DFT results

Task: estimate the rigid-ion Morse (force field) result for O8Si2SnTi [Pmmm].
Answer: cell volume per atom 9.8 Å³/atom

Task: estimate the DFT (PBEsol) result for ordered SrIn0.5Ga1.5Ag2 [P-4m2].
Answer: cell volume per atom 22.0 Å³/atom

Task: estimate the CAM-B3LYP result for Cd4RhY [F-43m].
Answer: cell volume per atom 20.3 Å³/atom

Q: What does r2SCAN meta-GGA give for AlLuPd [P-62m]?
A: The cell volume per atom is 18.9 Å³/atom.

Q: What does DFT (PBEsol) give for InLaO3 [P21/m]?
A: The cell volume per atom is 16.1 Å³/atom.
In experiments on InLaO3 (Pnma), the volume is 13.97 Å³/atom (295 K, diffraction).

Task: estimate the DFT (PBEsol) result for AgInMgSSe2 [Cm].
Answer: cell volume per atom 25.7 Å³/atom

Task: estimate the MACE-MPA-0 (machine-learned potential) result for ZrTa3Al2C2 [P3m1].
Answer: cell volume per atom 15.0 Å³/atom

Task: estimate the rVV10 result for Ag2I6Rh [R-3].
Answer: cell volume per atom 32.3 Å³/atom